First-principles data

* CsZr2N3 (space group I4/mmm): PBE computed electronic band gap 0.91 eV
* CeCo9Si4 (space group I4/mcm): r2SCAN (remark: the magnetic order is undecided) max. atomic moment 1.71 Bohr magnetons, net magnetization 0.75 T, magnitude of the spin polarisation of the Fermi-level density of states 52 %
* RhTe (space group P63/mmc): PBE mean atomic volume 20.4 Å3/atom; vs experiment: volume = 19.51 Å³/atom (diffraction)
* VCoB2 (space group Amm2), spin polarization neglected: r2SCAN E_f -0.47 eV/atom
* LiVO2 (space group P-1): r2SCAN+U mean atomic volume 9.1 Å3/atom
* Cs3Rb3Au2(N3)4 (space group P2/m): r2SCAN+rVV10 mean atomic volume 23.0 Å3/atom
* AgSbTe2 (space group I-42d): r2SCAN+rVV10 mean atomic volume 36.4 Å3/atom; vs experiment: AgSbTe2 (P4/mmm): volume = 27.91 Å³/atom (293 K, diffraction)
* CsCuSe (space group P6_3/mmc): optB86b-vdW E_f -0.71 eV/atom
* UAs (space group R-3m): PBE E_f -0.73 eV/atom; vs experiment: UAs (Fm-3m): formation enthalpy = -1.214 eV/atom (298.15 K, National Bureau of Standards selected thermochemical value)
* CsBaBi (space group F-43m): HSE06 computed direct band gap 1.59 eV
* KCuThSe3 (space group Cmcm): PBE E_f -1.35 eV/atom
* MnFe3As4 (space group P21/m): r2SCAN E_f -0.15 eV/atom
* Co(ClO2)(ClO4)Cl (space group P2_1/m): r2SCAN+U ρ 2.51 g cm⁻³, energy relative to the most stable decomposition products 59 meV atom⁻¹
* CsAlCl4 (space group I-4): DD-r2SCANH with spin-orbit coupling computed electronic band gap 9.11 eV
* BaTiSeS2 (space group C222_1): HSE06 mean atomic volume 24.3 Å3/atom
* SrCdMn2O6 (space group Pmn2_1): r2SCAN+U E_f -2.04 eV/atom
* TaCo2Ni7 (space group P4/nmm), compare: mixture: LDA volume in the local-density approximation 10.68 Å3/atom, LDA-calculated formation enthalpy ΔH_f at 0 K -0.138 eV/atom, largest magnetic moment on any atom from DFT-LDA 1.73 Bohr magnetons
* CaPdZn (space group Pnma): r2SCAN E_f -0.65 eV/atom
* CoTcO3 (space group R3c): r2SCAN+U net spin moment 0.00 μB per atom
* C2NS4 (space group P1), spin polarization neglected: r2SCAN+D4 ρ 1.75 g cm⁻³
* CsMnVF6 (space group Imma): r2SCAN+U ρ 3.91 g cm⁻³, energy relative to the most stable decomposition products -17 meV atom⁻¹
* Na3ScO2(N3)2 (space group C2/m): r2SCAN mean atomic volume 12.1 Å3/atom
* TiO(SO4) (space group Pnma): HSE06 computed direct band gap 3.77 eV, ρ 2.78 g cm⁻³, energy relative to the most stable decomposition products -54 meV atom⁻¹; vs experiment: TiO(SO4) (phase not stated): density = 2.96 g/cm³
* Zr2ZnGa7 (space group Immm): PBE ρ 6.83 g cm⁻³, energy relative to the most stable decomposition products 19 meV atom⁻¹, cohesive energy of the solid 3.56 eV/atom, total DOS at the Fermi energy 0.31 per eV per atom